SrVF5 (P21/c): theory against experiment

Volume: lab: 13.46 Å³/atom (diffraction) | calculated: r2SCAN+U 13.4 Å³/atom